Task: estimate the r²SCAN result for Mg5ZnS5Se (R3).
Answer: electron effective mass 0.26 m_e

Q: What does GGA-PBEsol give for the (100) surface of tetragonal Y$_2$VAsO$_8$ (I$\bar{4}$m2) (slab thickness = 3.5 Å)?
A: The surface energy is 0.68 J/m2.

Task: estimate the r2SCAN+rVV10+SOC result for neutral C$_\text{i}$ in rhombohedral Ca$_2$Pd$_3$Au (R$\bar{3}$m) (relative to the pure elements, supercell of 24 atoms) (remark: doubtful: it includes the strain energy of another functional's geometry).
Answer: formation energy 2.13 eV

Task: estimate the HISS+SOC result for the (110) surface of triclinic La$_3$AuS$_6$ (P$\bar{1}$) (slab thickness = 10.7 Å) (remark: doubtful: the cells may differ in a second way, such as a distortion that only some of them made, so their differences needn't come from the stated change).
Answer: ionization potential 6.25 eV

Q: What does rev-vdW-DF2 give for the (010) surface of triclinic ZrTiSi$_4$ (P$\bar{1}$) (slab thickness = 15.1 Å)?
A: The density of states within about 0.2 eV of the Fermi level is 0.389 states/eV per atom.

Task: estimate the optPBE-vdW result for trigonal Ag$_8$Cu (P$\bar{3}$m1).
Answer: density of states within about 0.4 eV of the Fermi level 0.262 states/eV per atom

Task: estimate the HSE result for the (010) surface of monoclinic In$_3$BiSe (P2$_1$/m) (slab thickness = 8.9 Å).
Answer: electron affinity 4.00 eV

Task: estimate the r²SCAN result for rhombohedral VCl$_3$ (R$\bar{3}$).
Answer: magnetic moment 0.50 μB/atom

Task: estimate the PBEsol+DMFT result for triclinic CrVP$_2$O$_8$F$_2$ (P$\bar{1}$).
Answer: largest lasting moment of a d shell in the paramagnet 2.902 μB and largest instantaneous moment of a d shell 3.057 μB

Task: estimate the HSE result for the (110) surface of tetragonal Ba$_5$Ag (P4/mmm) (slab thickness = 8.8 Å).
Answer: calculated band gap 0.00 eV

Q: What does r²SCAN give for the (001) surface of Rb2ZrCl2I4 (C2/m) (12.8 Å film)?
A: The mean distance to the nearest neighbour is 2.905 Å, the distance between the film's outermost nuclei is 10.07 Å and the shortest distance between two atoms is 2.421 Å.

Q: What does PET-OMat-S (machine-learned potential) give for Fe substituting for Ni in Ni2Cu4Al9 (P-3m1) (1 in 6)?
A: The substitution energy is 0.63 eV.

Q: What does MACE-MPA-0 (machine-learned potential) give for tetragonal Co$_2$PtNi$_2$Al$_5$ (P4/mmm)?
A: The shear modulus (Hill average) is 71.27 GPa, the Young's modulus (Hill average) is 189.3 GPa, the elastic constant C11 is 245.9 GPa, the elastic constant C12 is 147.4 GPa, the elastic constant C13 is 162.5 GPa and the elastic constant C33 is 216.2 GPa.

Q: What does rVV10 give for a sheet of monoclinic W$_2$S$_3$Te (C2/m) (3-layer slab) (remark: doubtful)?
A: The electron affinity is 4.62 eV.

Q: What does HISS give for the (100) surface of AgIn2Sn2 (I4mm) (13.0 Å film)?
A: The density of states within about 0.2 eV of the Fermi level is 0.383 states/eV per atom.

Q: What does GGA-PBEsol give for the (001) surface of tetragonal InAs (P4$_2$/mnm) (slab thickness = 6.5 Å)?
A: The calculated band gap is 0.21 eV.
In the lab, bulk InAs (F-43m) shows a band gap of 0.35 eV (298 K).

Task: estimate the HSE result for the (001) surface of monoclinic HfTiS$_4$ (P2$_1$) (slab thickness = 12.2 Å).
Answer: calculated smallest direct gap 1.554 eV

Task: estimate the GGA-PBEsol result for the (10$\bar{1}$0) surface of wurtzite InN (slab thickness = 9.2 Å).
Answer: surface energy 1.34 J/m2

Task: estimate the GGA-PBEsol result for a neutral Si vacancy (site 1 of 7) in Ge9Si7 (Cm) (48-atom cell, Si-rich).
Answer: formation energy 2.63 eV

Q: What does r²SCAN give for Sb substituting for Si in YSiO (R-3m) (1 in 14)?
A: The calculated widest gap near the Fermi level is 0.812 eV and the calculated gap between filled and empty levels is 0.000 eV.

Q: What does DFT-LDA give for Sb substituting for Ge in Ti4AlGeC2 (P-6m2) (1 in 4) (remark: doubtful: it includes the strain energy of another functional's geometry)?
A: The substitution energy is 0.49 eV.

Task: estimate the GGA-PBEsol result for the (010) surface of orthorhombic VGaO$_3$ (Cmcm) (slab thickness = 18.1 Å) (remark: not the ground state).
Answer: density of states within about 0.2 eV of the Fermi level 0.467 states/eV per atom, spin polarisation near the Fermi level 99.88 % and largest spin moment on one atom 1.678 μB

Task: estimate the r2SCAN+D3(BJ)-ATM result for a sheet of YHSe$_2$.
Answer: electron affinity 4.09 eV

Q: What does vdW-DF-C09 give for Au$_\text{Pd}$ in tetragonal Y$_3$PdAg$_2$ (P4/mmm) (1-in-4 replacement) (remark: doubtful: it includes the strain energy of another functional's geometry)?
A: The substitution energy is -0.05 eV.

Task: estimate the r2SCAN+SOC result for a neutral Al-on-In antisite in MgInAl (P4/nmm) (54-atom cell) (remark: doubtful).
Answer: density of states within about 0.4 eV of the Fermi level 0.440 states/eV per atom

Task: estimate the HSE result for a neutral N interstitial in Ca9In4N (P-1) (28-atom cell, from the pure elements) (remark: doubtful: it includes the strain energy of another functional's geometry).
Answer: formation energy -1.34 eV

Task: estimate the r²SCAN result for the (001) surface of Au5Ag6Zn (Immm) (18.1 Å film).
Answer: mean distance to the nearest neighbour 2.823 Å, distance between the film's outermost nuclei 16.26 Å and shortest distance between two atoms 2.704 Å

Task: estimate the PET-OMat-S (machine-learned potential) result for Be$_\text{Ga}$ (site 2 of 3) in orthorhombic InGa$_2$As$_3$ (Pmm2) (1-in-8 replacement).
Answer: substitution energy 0.53 eV

Q: What does HISS give for Ga3Al2P4Sb (Cm)?
A: The electron effective mass is 0.35 m_e.

Task: estimate the r²SCAN result for AuCu2 (I41/amd).
Answer: volume 13.6 Å³/atom

Q: What does HSE06+D3(BJ) give for orthorhombic CuGeO$_3$ (remark: not the ground state)?
A: The calculated widest gap near the Fermi level is 3.423 eV, the calculated gap between filled and empty levels is 3.423 eV and the largest spin moment on one atom is 0.776 μB.
When it is measured, the band gap is 3.5 eV (orthorhombic chain germanate, optical absorption).

Q: What does r2SCAN+SOC give for the (101) surface of tetragonal Pt$_4$PdZn$_5$ (P4/mmm) (slab thickness = 11.2 Å)?
A: The density of states within about 0.2 eV of the Fermi level is 0.287 states/eV per atom.